Within PET-MAD-S 1.6 (machine-learned potential), zinc-blende InSb in F-43m is found to have a theoretical Vickers hardness (Hv, empirical model) of 3.227 GPa, a longitudinal sound speed in the polycrystalline material of 3.604 km s⁻¹, a transverse acoustic velocity vT in polycrystalline form of 1.951 km s⁻¹ and a Debye characteristic temperature from elastic data of 198.2 K. Measurements on it find a microindentation hardness of 225 kgf/mm² (zinc blende, 20 g load, PMT-3 microhardness tester), a longitudinal speed of sound of 3.7 km/s, a transverse speed of sound of 1.91 km/s (293 K) and a Debye temperature of 208 K (zincblende, from elastic constants, referred to 0 K).
zinc-blende GaSb in F-43m was studied in DFT (PBEsol), where its theoretical Vickers hardness (Hv, empirical model) equals 4.699 GPa, its longitudinal sound speed in the polycrystalline material equals 4.090 km s⁻¹, its transverse acoustic velocity vT in polycrystalline form equals 2.364 km s⁻¹ and its Debye characteristic temperature from elastic data equals 255.6 K. Experimentally, GaSb (F-43m) has a microindentation hardness of 469 kgf/mm², a longitudinal speed of sound of 4.3 km/s, a transverse speed of sound of 2.52 km/s and a Debye temperature of 265 K.
diamond-cubic germanium in Fd-3m was studied in rev-vdW-DF2, where its theoretical Vickers hardness (Hv, empirical model) equals 6.326 GPa, its longitudinal sound speed in the polycrystalline material equals 4.751 km s⁻¹, its transverse acoustic velocity vT in polycrystalline form equals 2.897 km s⁻¹ and its Debye characteristic temperature from elastic data equals 329.5 K. In experiments on it, the Knoop hardness is 750 kgf/mm² (25 g load, orientation-dependent), the longitudinal speed of sound is 5.41 km/s, the transverse speed of sound is 3.207 km/s (cubic, 0 K) and the Debye temperature is 370 K (diamond).
zinc blende gallium(III) arsenide was studied in PET-OMAD-S (machine-learned potential), where its theoretical Vickers hardness (Hv, empirical model) equals 5.676 GPa, its longitudinal sound speed in the polycrystalline material equals 4.639 km s⁻¹, its transverse acoustic velocity vT in polycrystalline form equals 2.667 km s⁻¹ and its Debye characteristic temperature from elastic data equals 311.3 K. Experiment gives it a Vickers hardness of 6.8 GPa (load 0.5 N, 295 K), a longitudinal speed of sound of 5.09 km/s (298 K), a transverse speed of sound of 3.35 km/s (single crystal, 300 K, piezoelectrically active shear mode) and a Debye temperature of 362 K (273.2 K, calorimetric).